DFT results

WCl₆ (P-31m) by GW (G₀W₀@HSE06) => calculated band gap 3.43 eV
SnSSe (P6₃mc) by HSE => calculated band gap 1.39 eV; vs experiment: SnSSe (alloy, P-3m1): band gap 1.59 eV (nanostructure, diffuse reflectance)
NbMoW2Ru4Co8 (I4mm), at 5 GPa by GGA-PBEsol => calculated band gap 0.00 eV
In₃Ga₅N₇Sb (Pm) by r²SCAN => calculated band gap 0.00 eV
TlCu₂InCl₆ (R-3), ε_[11-20] = -2.25%, uniaxial by GW (G₀W₀@r²SCAN) => calculated band gap 2.74 eV
WRu2Zn (P4/mmm), on the lattice of WCo2Zn by r²SCAN => calculated band gap 0.00 eV
Be5Fe (F-43m), +3% uniaxial strain along [001] by HSE12s => calculated band gap 0.00 eV
Mg2Ni2Si3 (C2/m) by SCAN => calculated band gap 0.00 eV
MnCu₅Al (P4/mmm) by HSE (remark: not the ground state) => calculated band gap 0.00 eV
Nb₂NiAl₃ (R-3m) by WC => calculated band gap 0.00 eV
Sc4BiS3 (Pmmm) by optB88-vdW => calculated band gap 0.00 eV
ZrCoNiZn (F222), ε_biax = +1.5% in the (110) plane by GGA-PBEsol (remark: doubtful: it relaxed to a cell whose proportions differ from the given one's by over 8%) => calculated band gap 0.00 eV
SnGe4SiN8 (Pm), +1.8% shear strain between [100] and [010] by HSE06@PBE => calculated band gap 3.34 eV
Li₇Al (P-1) by r²SCAN => calculated band gap 0.00 eV
C₁₆H₁₄IN₃S₂ (P1), under an applied pressure of 6 GPa by DFT-LDA => calculated band gap 2.16 eV
Mn₂Hf₃Si₄ (C2/m) by PBEsol+DMFT => calculated band gap 0.00 eV
VWSiC3 (P3m1) by GGA-PBEsol => calculated band gap 0.00 eV
ordered CoGa₀.₇₅Al₀.₂₅ (R-3m) by HSE => calculated band gap 0.00 eV
Cu₂InAlS₂Se₂ (P1) by SCAN0 => calculated band gap 2.65 eV
TaNbC2 (P2/m), P4/mmm order by r²SCAN => calculated band gap 0.00 eV
alpha-MoB, ε_[001] = +1%, uniaxial by PBEsol+DMFT => calculated band gap 0.00 eV; vs experiment: unstrained MoB (α, I41/amd): band gap 0 eV (metallic, no gap)
Si2CGe (Cmm2), +3% uniaxial strain along [001] by GFN1-xTB (tight binding) => calculated band gap 0.00 eV
Zn₂SiO₄ phase II by HSE => calculated band gap 4.66 eV; vs experiment: Zn2SiO4 (willemite, R-3): band gap 5.4 eV
ScCu₂O₄ (I4₁/a) by HSE => calculated band gap 0.00 eV
MnCo₂Ga₃ (P4/mmm) by HSE => calculated band gap 0.00 eV
Mg₃S₂Se (P6₃mc) by DFT-LDA => calculated band gap 2.68 eV
Pb₅Bi₂OSe (P4/mmm), lattice parameters set to Ba₅Bi₂OSe values by GGA-PBEsol => calculated band gap 0.00 eV
TiGeO₄ (I-4m2) by HSE => calculated band gap 4.03 eV
GeSi5N8 (I-4) by DFT-LDA => calculated band gap 3.60 eV
CaYLi₂Pb₂ (P-3m1), lattice parameters set to CaYLi₂Sn₂ values by r²SCAN => calculated band gap 0.00 eV
C₁₄H₁₂Cl₆Si₂ (P-1), ε_biax = +0.5% in the (001) plane by HSE06+D3 => calculated band gap 5.22 eV
C₁₅H₁₅N₃O₂ (P-1), under an applied pressure of 1 GPa by HSE06+D3(BJ) => calculated band gap 1.91 eV